DFT results

CsCl-type PdCu; DFT-r2SCAN; unit-cell edge length a: 2.984 angstrom; crystallographic density D_x: 10.63 g/cm3; average distance from each atom to its closest neighbor: 2.584 angstrom; minimum pair distance r_min around Pd sites: 2.584 angstrom; vs measured: a = 2.99 Å (CsCl type)
C2HI5 [Pnma], at 1.5 GPa; r2SCAN+D3(BJ); unit-cell edge length a: 11.14 angstrom; unit cell dimension b: 11.95 angstrom; cell parameter along the c axis: 6.873 angstrom; crystallographic density D_x: 4.787 g/cm3; average distance from each atom to its closest neighbor: 1.814 angstrom; avg. 1NN shell distance (I site): 2.166 angstrom
Pt5NiPdSi2 [I-4m2], +0.5% biaxial strain in the (001) plane; DFT-r2SCAN; unit-cell edge length a: 3.907 angstrom; cell parameter along the c axis: 18.73 angstrom; crystallographic density D_x: 13.89 g/cm3; average distance from each atom to its closest neighbor: 2.431 angstrom; shortest Si nearest-neighbour distance: 2.385 angstrom; longest Si bond length in the first coordination shell: 2.414 angstrom
Mn2Fe2Ni3 [R3m]; DFT-PBEsol; unit-cell edge length a: 2.436 angstrom; cell parameter along the c axis: 42.28 angstrom; crystallographic density D_x: 9.115 g/cm3; average distance from each atom to its closest neighbor: 2.412 angstrom; shortest Fe nearest-neighbour distance: 2.358 angstrom; longest Fe bond length in the first coordination shell: 2.507 angstrom
WAl8 [I4/mmm], +2% biaxial strain in the (001) plane; DFT-r2SCAN; unit-cell edge length a: 8.867 angstrom; cell parameter along the c axis: 3.642 angstrom; crystallographic density D_x: 4.637 g/cm3; average distance from each atom to its closest neighbor: 2.726 angstrom; shortest W nearest-neighbour distance: 2.718 angstrom; longest W bond length in the first coordination shell: 2.888 angstrom
C8H5ClN4 [P-1]; r2SCAN+D3(BJ); unit-cell edge length a: 3.690 angstrom; unit cell dimension b: 9.887 angstrom; cell parameter along the c axis: 11.26 angstrom; crystallographic density D_x: 1.612 g/cm3; average distance from each atom to its closest neighbor: 1.218 angstrom; shortest C nearest-neighbour distance: 1.081 angstrom; vs measured: a = 3.755, b = 10.098, c = 11.314 Å (187 K, X-ray diffraction, on the paper's own axes)
Ge3Si [P21/m], +1% biaxial strain in the (001) plane; DFT-r2SCAN; unit-cell edge length a: 6.590 angstrom; unit cell dimension b: 3.992 angstrom; cell parameter along the c axis: 6.809 angstrom; crystallographic density D_x: 4.560 g/cm3; average distance from each atom to its closest neighbor: 2.423 angstrom; shortest Si nearest-neighbour distance: 2.398 angstrom
MnCo3Ga2 [P-3m1], at 1.5 GPa; DFT-r2SCAN; unit-cell edge length a: 4.016 angstrom; cell parameter along the c axis: 9.868 angstrom; crystallographic density D_x: 8.943 g/cm3; average distance from each atom to its closest neighbor: 2.428 angstrom; shortest Mn nearest-neighbour distance: 2.446 angstrom; longest Mn bond length in the first coordination shell: 2.517 angstrom
C6H6N4O2 [P-1], +1% biaxial strain in the (100) plane; r2SCAN+D3(BJ); unit-cell edge length a: 4.964 angstrom; unit cell dimension b: 7.096 angstrom; cell parameter along the c axis: 10.02 angstrom; crystallographic density D_x: 1.684 g/cm3; average distance from each atom to its closest neighbor: 1.151 angstrom; shortest N nearest-neighbour distance: 1.012 angstrom; vs measured: C6H6N4O2 (P-1): a = 5.025, b = 7.098, c = 10.12 Å (single crystal, 153 K, single-crystal diffraction, on the paper's own axes)
Ba2DyBiO6 [Fm-3m], at 2 GPa; DFT-PBEsol; unit-cell edge length a: 8.543 angstrom; crystallographic density D_x: 7.907 g/cm3; average distance from each atom to its closest neighbor: 2.300 angstrom; shortest Ba nearest-neighbour distance: 3.020 angstrom; longest Ba bond length in the first coordination shell: 3.020 angstrom; relative change in volume ΔV/V_0: -1.545 %; vs measured: Ba2DyBiO6 (Fm-3m) at ambient pressure: a = 8.583 Å (diffraction)
half-Heusler HfIrSb; DFT-r2SCAN; unit-cell edge length a: 6.300 angstrom; crystallographic density D_x: 13.08 g/cm3; average distance from each atom to its closest neighbor: 2.728 angstrom
RbZn4As3 [P4/mmm]; DFT-PBEsol; unit-cell edge length a: 4.134 angstrom; cell parameter along the c axis: 10.22 angstrom; crystallographic density D_x: 5.436 g/cm3; average distance from each atom to its closest neighbor: 2.645 angstrom; shortest As nearest-neighbour distance: 2.489 angstrom; longest As bond length in the first coordination shell: 2.623 angstrom; vs measured: a = 4.171, c = 10.355 Å (200 K, diffraction)
Ba2CaRuSe6 [I4/m], -1.2% biaxial strain in the (001) plane; DFT-r2SCAN; unit-cell edge length a: 6.686 angstrom; cell parameter along the c axis: 12.15 angstrom; crystallographic density D_x: 5.439 g/cm3; average distance from each atom to its closest neighbor: 2.723 angstrom; shortest Ca nearest-neighbour distance: 2.773 angstrom; longest Ca bond length in the first coordination shell: 2.773 angstrom
fcc Ar; HSE06+D3; unit-cell edge length a: 5.566 angstrom; crystallographic density D_x: 1.539 g/cm3; average distance from each atom to its closest neighbor: 3.936 angstrom; vs measured: a = 5.3 Å (fcc, very low temperature), density = 1.77 g/cm³ (fcc)
Ta7V [Pmmm], +0.8% biaxial strain in the (100) plane; DFT-r2SCAN; unit-cell edge length a: 3.238 angstrom; unit cell dimension b: 4.683 angstrom; cell parameter along the c axis: 9.321 angstrom; crystallographic density D_x: 15.48 g/cm3; average distance from each atom to its closest neighbor: 2.797 angstrom; shortest V nearest-neighbour distance: 2.738 angstrom
W2Mo2CrN5 [P3m1], -0.75% uniaxial strain along [0001]; DFT-r2SCAN; unit-cell edge length a: 2.848 angstrom; cell parameter along the c axis: 13.93 angstrom; crystallographic density D_x: 11.57 g/cm3; average distance from each atom to its closest neighbor: 2.134 angstrom; shortest N nearest-neighbour distance: 2.063 angstrom; longest N bond length in the first coordination shell: 2.219 angstrom